First-principles data

1. InLiI2 (Pnma): r²SCAN+rVV10 theoretical band gap 2.29 eV
2. Rb2ZnPdF6 (Fm-3m): hybrid DFT (HSE06) theoretical band gap 3.29 eV
3. Pd5Ba6O15 (C2): hybrid DFT (HSE06) theoretical band gap 2.73 eV
4. NbTaSc2C4 (P2/m): hybrid DFT (HSE06) theoretical band gap 0.00 eV
5. NaBC4O8 (Cmcm): hybrid DFT (HSE06) theoretical band gap 5.41 eV
6. Al3Hf2 (P4/m): DFT (r2SCAN) theoretical band gap 0.00 eV
7. KBrF5 (C2/c): hybrid DFT (HSE06) theoretical band gap 0.00 eV
8. RbFeRhAs2 (I-4m2): hybrid DFT (HSE06) theoretical band gap 0.00 eV
9. TlLiCsCl3 (P2_1/m): hybrid DFT (HSE06) theoretical band gap 4.71 eV
10. BaNa2Si2O6 (P2_1): hybrid DFT (HSE06) theoretical band gap 6.07 eV
11. KNa2CuH4 (I-4): hybrid DFT (HSE06) theoretical band gap 2.56 eV
12. Ra2CuMn(P2O7)2 (P1): hybrid DFT (HSE06) theoretical band gap 2.60 eV
13. Lu2Si2O7 (P4_32_12): GW (G0W0 from r²SCAN) theoretical band gap 8.01 eV; vs expt.: Lu2Si2O7 (C2/m): optical gap 7.15 eV (10 K, exciton peak in synchrotron VUV luminescence excitation)
14. Lu3Os4Si13 (Pm-3n): DFT (r2SCAN) theoretical band gap 0.00 eV
15. C12H12N2O2S2 (P2_1/c): hybrid DFT (HSE06) theoretical band gap 3.83 eV
16. Zr2MnNa2Te6 (C2/m): hybrid DFT (HSE06) theoretical band gap 0.81 eV